With PET-OMat-S (machine-learned potential), we obtain for PdAuBi8 in C222, no. 21 (-0.75% uniaxial strain along [010]) an energy relative to the unstrained cell of 0.233 meV/atom and a uniaxial stress, positive in tension of -0.356 GPa.
Calculations on GaAl2N3 in Immm, no. 71 with PBE+D3(BJ) yield a mean electron effective mass of 0.37 electron masses.
Calculations on AuNi2Sn in Fm-3m with PBEsol yield a volume of 14.3 Å³ per atom.
With PET-OMat-S+D3(BJ) (machine-learned potential), we obtain for TaVO5 in Pnma, no. 62 (-1.2% biaxial strain in the (001) plane) a volume of 16.7 Å³ per atom. Measurements on unstrained TaVO5 (Pnma) find a volume of 16.19 Å³/atom (diffraction).